DFT results

Compound	Space group	System	Theory	Remark	Calculated VBM–CBM gap [eV]	observed
Al2PSb	Cm	on the lattice of Ga2PSb	HISS	-	1.61	-
Pb3CdSnTe5	R3m	-	B3LYP	doubtful: it relaxed to a cell whose proportions differ from the given one's by over 8%	1.67	-
Pt9Al2Ga	P-3m1	-	r²SCAN	-	0.00	-
ferroelectric LN	R3c	biaxial ε_∥ = -1%, (0001) plane	HSE06	-	5.04	unstrained LiNbO3 (R3c): optical gap 3.8 eV (single crystal, approximate, absorption edge at 330 nm)
FeCo2NiN	P4/mmm	-	HSE06	-	0.00	-
Sr4Ti3O10	I4/mmm	biaxial ε_∥ = -1%, (001) plane	LC-ωPBE+SOC	-	8.68	Sr4Ti3O10 (I4/mmm): band gap 3.39 eV (film, 49.3 nm, in the basal plane, ellipsometry and reflectivity)
Cd2ZnSe3	Cmc21	keeping the Cd2ZnS3 lattice	DD-RSH-CAM	-	2.77	unstrained Cd2ZnSe3 (alloy, P63mc): band gap 1.99 eV (295 K, photoluminescence)
CaYAgSe3	Cmcm	-	mBJ	-	1.77	-
CsScCdI6	P312	-	LDA	-	1.99	-
LiRhS2	P-3m1	-	PBEsol0	-	2.65	-
CaLaYAg	P4mm	-	LDA	-	0.00	-
vacancy-ordered double perovskite Cs2SnBr6	Fm-3m	-	PBEsol	-	1.27	-
Pd3In	Pm-3m	uniaxial strain ε = -1% along [001]	PBEsol	-	0.00	-
bromine chloride (BrCl)	Cmcm	biaxial ε_∥ = +1%, (100) plane	PBEsol+D4	doubtful: it relaxed to a cell whose proportions differ from the given one's by over 8%	1.71	-
ordered Zn0.5Hg0.5Se	Cm	-	HSE06	-	0.92	-
AlIn3P3Sb	Pm	ε = +2.4% along [100], all other strain components zero	PBE0	-	1.31	-
WRu2Li	Fm-3m	-	revTPSS	-	0.00	-
Cu2ZrP2	P-3m1	ε = +4.5% along [0001], all other strain components zero	r²SCAN	-	0.00	-
CaZnOTe	P63mc	-	GW (G₀W₀@r2SCAN)	-	2.88	-
ordered Mg0.5Hg0.5Se	P3m1	-	r²SCAN	-	0.51	-
Ba3HfZrTiO9	P3m1	+2% biaxial strain in the (0001) plane	M06-SX	-	4.47	-
ordered Hf0.75Zr0.25O2	P-4m2	-	PBE0-1/3	-	7.62	-
NbAsP	C2/m	applied [001]–[010] shear of +2.4%	HSE06	-	0.00	-
hafnium diantimonide (HfSb2)	P4/nmm	-	PBEsol	-	0.00	-
alpha-ZnP2	P43212	-1.5% uniaxial strain along [001]	HISS	-	2.42	unstrained ZnP2 (P41212): band gap 2.14 eV (300 K, indirect absorption edge)
Ga2SnTe4	C2/m	keeping the Ga2GeTe4 lattice	HSE06	-	0.00	-
Ba2PtCu	Amm2	-	HSE06	-	0.00	-
GaBNP	Pmc21	ε = -3.6% along [100], all other strain components zero	LDA	-	0.23	-
WReS3Se	P3m1	-	vdW-DF3-opt1	-	0.00	-
YClBr2	C2/m	biaxial ε_∥ = +0.75%, (001) plane	HSE06+D3	-	5.33	-
C2H6Zn	P21/c	under an applied pressure of 1 GPa	BLYP+D3	-	4.52	-
NaY2AgSe4	P2/m	at 3 GPa	PBEsol	-	1.28	-